We ran HSE06@PBE on ordered InP0.75As0.25 (Cm, no. 8) and found that its calculated band gap Eg is 1.02 eV. When PbTiO3 (Amm2, no. 38) (constrained to the PbZrO3 lattice) is calculated with SevenNet-0 (machine-learned potential), the min. optical phonon freq. at Γ (imag. as negative) is -195.5 cm^-1. We ran DFT-PBEsol on Al3BiAsSb (P3m1, no. 156) and found that its second-order elastic constant C44 is 24.91 GPa, its Voigt-Reuss-Hill Poisson ratio ν_VRH is 0.279, its polycrystalline longitudinal elastic wave velocity vl is 4.342 km/s, its vt (polycrystal) is 2.405 km/s and its θD from elastic constants is 262.9 K. When K5AgS3 (P-62m, no. 189) is calculated with DFT (LDA), the min. optical phonon freq. at Γ (imag. as negative) is -40.02 cm^-1. We ran PET-OMat-S (machine-learned potential) on gamma-TiCu (P4/nmm) (+1.5% biaxial strain in the (110) plane) and found that its V/N is 14.6 Å3/atom. Measurements on unstrained TiCu (P4/nmm) find a volume of 14.22 Å³/atom (diffraction). When monoclinic CoGe is calculated with DFT-PBEsol, the unit-cell parameter a is 11.53 Å, the b is 3.712 Å, the c-axis lattice parameter is 4.863 Å, the density ρ is 8.517 g/cm3, the avg. NN distance rNN is 2.365 Å and the β (conventional cell) is 99.67 deg. As measured, it has a = 11.65, b = 3.807, c = 4.945 Å (on the paper's own axes) and a density of 8.24 g/cm³ (Ni3Sn4 type, pycnometric). When Co5Cu (P-6m2, no. 187) (under biaxial strain of +1.5% in the (0001) plane) is calculated with DFT-PBE, the perpendicular strain ε⊥ along the (0001) normal is -0.908 %. When RhSn (P213) is calculated with DFT (r2SCAN), the V/N is 17.2 Å3/atom. In experiments on it, the volume is 16.92 Å³/atom (diffraction). We ran DFT (LDA) on Sr3ZrTi2O9 (P-3m1) (+1.5% uniaxial strain along [0001]) and found that its V/N is 12.3 Å3/atom. We ran DFT-PBE on Cd2HfSnO6 (P4/m) (on the lattice of Pb2HfSnO6) and found that its calculated band gap Eg is 0.72 eV. We ran optB88-vdW on TaMoC2 (P4/mmm, no. 123) and found that its D(E) averaged from about 0.2 eV below to about 0.2 eV above EF is 0.477 states/eV per atom and its ⟨vF⟩ is 6.603 10⁵ m/s. When YTaO4 (P2_1/c, no. 14) is calculated with DFT-PBE, the ⟨d⟩ from the Y site to its 8 NNs is 2.435 Å. When Co (Fm-3m) is calculated with LDA+SOC, the D(E) averaged from about 0.2 eV below to about 0.2 eV above EF is 1.219 states/eV per atom, the ⟨vF⟩ is 3.483 10⁵ m/s and the largest on-site spin moment is 1.673 Bohr magnetons. Experiment gives Co (cubic close-packed (fcc), nanocrystalline, Fm-3m) an ordered moment of 1.8 μB (film, 21.6 nm, for Co, 300 K, SQUID magnetometry). We ran DFT-PBEsol on Mg6O5S (P2/m, no. 10) (uniaxial strain ∥ [010]: -2.25%, transverse dimensions constant) and found that its ΔE vs. the undeformed cell is 5.201 meV atom⁻¹ and its uniaxial normal stress (compression negative) is -6.789 GPa. When Li2AuSn (F-43m) (-2.4% biaxial strain in the (111) plane) is calculated with DFT (r2SCAN), the D(E) averaged from about 0.2 eV below to about 0.2 eV above EF is 0.237 states/eV per atom, the ⟨vF⟩ is 10.83 10⁵ m/s, the ΔE vs. the undeformed cell is 9.995 meV atom⁻¹ and the direction-averaged in-plane stress σip (positive for tension) is -3.792 GPa. When wurtzite BeSe (P6_3mc, no. 186) is calculated with DFT (LDA) (remark: doubtful: it includes the strain energy of another functional's geometry), the energy relative to zinc blende is 5.85 meV atom⁻¹. We ran CHGNet 0.3.0 (machine-learned potential) on cubic KNbO3 (under biaxial strain of +1% in the (001) plane) and found that its V/N is 13.6 Å3/atom. In the lab, unstrained KNbO3 (P4mm) shows a volume of 12.98 Å³/atom (diffraction). When a 2D sheet of Sb2S3 (in-plane εxx = εyy = +2.25%) is calculated with DFT-PBE, the ΔE vs. the undeformed cell is 4.191 meV atom⁻¹ and the mean normal membrane stress (tension positive) is 0.696 N/m. When WHfSi2O8 (Imm2, no. 44) is calculated with TASK (remark: doubtful), the average electron effective mass is 2.23 m0. We ran DFT-PBEsol on Ni3Ag3Sn2 (Pm) and found that its V/N is 15.3 Å3/atom. When BAl7N8 (P3m1, no. 156) is calculated with DFT-PBE, the average electron effective mass is 0.38 m0. We ran DFT-PBEsol on CoCuAl (Imma) and found that its net magnetization is 0.32 μB/atom. We ran DFT (LDA) on Ag2CuIn (P3m1) (at 6 GPa) and found that its D(E) averaged from about 0.4 eV below to about 0.4 eV above EF is 0.296 states/eV per atom. We ran DFT-PBE on CsPbBr3 (Amm2) (+2.4% uniaxial strain along [010]) and found that its hole effective mass (harmonic mean over directions) is 0.221 m0. Experiment gives unstrained CsPbBr3 (Pnma) a hole mass of 0.24 m_e (single crystal, angle-resolved photoelectron spectroscopy).